{"formula": "LaPd2As2", "sg": "I4/mmm, #139", "experiment": "Debye temperature = 261 K (ThCr2Si2 type, collapsed tetragonal, calorimetric)", "xc": "AM05", "longitudinal sound speed [km/s]": 4.48, "v_T [km/s]": 2.25, "Debye temperature [K]": 280}
{"formula": "orthorhombic SrPbO3", "sg": "Pnma", "experiment": "volume = 14.54 Å³/atom (diffraction)", "xc": "PBEsol", "mean atomic volume [Å^3/atom]": 15}
{"formula": "GdAgGe", "sg": "P-62m, #189", "experiment": "volume = 20.92 Å³/atom (diffraction)", "xc": "optB88-vdW", "mean atomic volume [Å^3/atom]": 21}
{"formula": "monoclinic aluminum molybdate", "xc": "HSE06", "optical permittivity ε_opt": 2.89}
{"formula": "PdGa", "sg": "P213", "xc": "MS2", "longitudinal sound speed [km/s]": 4.88, "v_T [km/s]": 2.47, "Debye temperature [K]": 338}
{"formula": "In4(P2S6)3", "sg": "P2_1/c, #14", "xc": "optB88-vdW", "cell length a [Å]": 6.872, "unit-cell parameter b [Å]": 10.633, "cell length c [Å]": 18.411, "lattice angle β [°]": 107.52}
{"formula": "CsCl-type CsI", "sg": "Pm-3m", "experiment": "C44 = 6.2 GPa (single crystal, 293 K, ultrasonic)", "xc": "HSE06", "elastic stiffness c33 [GPa]": 21.9, "elastic stiffness c44 [GPa]": 4.4, "elastic stiffness c66 [GPa]": 4.4}
{"formula": "CuNb3O8", "sg": "P2_1/c, #14", "experiment": "volume = 11.67 Å³/atom (diffraction)", "xc": "optB86b-vdW", "mean atomic volume [Å^3/atom]": 12}